Task: estimate the PET-OMat-S (machine-learned potential) result for Cu2CoSiS4 (Pc) (remark: not the ground state).
Answer: V/N 17.9 A^3/atom
As measured, Cu2CoSiS4 (I-42m) has a volume of 17.87 Å³/atom (diffraction).

Q: What does LAK give for RbAsTe<sub>2</sub> (R3m)?
A: The computed direct band gap is 1.411 eV.

Task: estimate the HSE06+D3 result for SiTe<sub>2</sub> (silicon ditelluride) (Ibam) (remark: doubtful: two programs disagree under rVV10).
Answer: unit-cell parameter b 10.04 Å

Q: What does PBEsol give for Mo<sub>2</sub>C (dimolybdenum carbide) (P-3m1)?
A: The density of electronic states g(E) within roughly 0.4 eV on either side of the Fermi level is 0.537 states/eV per atom.

Task: estimate the r²SCAN result for TaGa (Cmcm) (remark: without LO-TO splitting).
Answer: ω<sub>max</sub>(Γ) 302 cm⁻¹

Task: estimate the HISS result for alpha-copper gallium oxide.
Answer: computed energy band gap 3.38 eV
In the lab, it shows a band gap of 2.55 eV (powder, optical absorption).

Q: What does HSE06 give for Pr<sub>2</sub>Zr<sub>2</sub>O<sub>5</sub>S<sub>2</sub> (I4/mmm) (remark: doubtful)?
A: The computed energy band gap is 2.97 eV.

Q: What does AM05 give for CrPb<sub>2</sub> (P6<sub>2</sub>22) (remark: not the ground state)?
A: The density of electronic states g(E) within roughly 0.2 eV on either side of the Fermi level is 0.620 states/eV per atom, the spin polarization ratio near the Fermi energy is 2.45 % and the maximum local spin moment is 3.845 μB.

Task: estimate the r²SCAN result for Cd2Si2P3As (C2).
Answer: ρ 4.258 g/cm³, average nearest-neighbour interatomic distance 2.345 Å, lattice constant a 12.01 Å, unit-cell parameter b 5.730 Å, cell length c 5.770 Å and lattice parameter β (conventional cell) 118.2 deg

Task: estimate the MACE-MPA-0 (machine-learned potential) result for Li5CuO4 (C2/m) (-1% biaxial strain in the (100) plane) (remark: without LO-TO splitting).
Answer: ω<sub>max</sub>(Γ) 590 cm⁻¹

Task: estimate the HSE06 result for CsMgZn<sub>3</sub>Bi<sub>3</sub> (Pmm2).
Answer: V/N 31.1 A^3/atom

Q: What does HSE06+D3(BJ) give for As4Te4SeS (P2/m)?
A: The electron effective mass m* is 0.10 m_e.